DFT results

Task: estimate the DFT-PBEsol result for NaAlO$_{2}$ (sodium aluminum dioxide) [P2$_{1}$/c, No. 14] (remark: without LO-TO splitting).
Answer: highest zone-center phonon frequency 860 cm⁻¹

Task: estimate the DFT-HSE06 result for alpha-PbO2-type germanium oxide (remark: without LO-TO splitting).
Answer: highest zone-center phonon frequency 834 cm⁻¹
In experiments on GeO2 (rutile-type, P42/mnm), the highest zone-centre phonon is 873 cm⁻¹ (300 K, micro-Raman spectroscopy).

Task: estimate the DFT-r2SCAN result for SnSiAs2 [P2/m] (remark: without LO-TO splitting).
Answer: highest zone-center phonon frequency 426 cm⁻¹

Q: What does r2SCAN+U give for NiV2O6 [P21/c] (remark: without LO-TO splitting)?
A: The highest zone-center phonon frequency is 905 cm⁻¹.

Task: estimate the r2SCAN+rVV10 result for rubidium magnesium telluride (Rb$_{2}$Mg$_{3}$Te$_{4}$) [Pm, No. 6] (remark: without LO-TO splitting).
Answer: highest zone-center phonon frequency 302 cm⁻¹

Task: estimate the HSE06+D3 result for IrAsS$_{3}$ [Pnma, No. 62] (remark: without LO-TO splitting).
Answer: highest zone-center phonon frequency 423 cm⁻¹

Q: What does PBEsol+U give for CaCrP$_{2}$O$_{7}$ [Cc, No. 9] (remark: without LO-TO splitting)?
A: The highest zone-center phonon frequency is 1179 cm⁻¹.

Task: estimate the DFT-HSE06 result for Li5Ag3Ti4O12 [C2/m] (remark: without LO-TO splitting).
Answer: highest zone-center phonon frequency 748 cm⁻¹

Q: What does r2SCANh give for Bi$_{2}$Ti$_{2}$O$_{7}$ (bismuth pyrotitanate) [Cc, No. 9] (remark: without LO-TO splitting)?
A: The highest zone-center phonon frequency is 803 cm⁻¹.

Task: estimate the DFT-r2SCAN result for magnesium tantalum tungsten oxide (Mg$_{4}$Ta$_{2}$WO$_{12}$) [R$\bar{3}$, No. 148] (remark: without LO-TO splitting).
Answer: highest zone-center phonon frequency 876 cm⁻¹

Q: What does r2SCANh give for Ba$_{3}$Nb$_{5}$O$_{14}$N [Pc, No. 7] (remark: without LO-TO splitting)?
A: The highest zone-center phonon frequency is 994 cm⁻¹.

Task: estimate the HSEsol result for Rb$_{4}$LiSn$_{8}$TeBr$_{3}$Cl$_{16}$ [P1, No. 1] (remark: without LO-TO splitting).
Answer: highest zone-center phonon frequency 388 cm⁻¹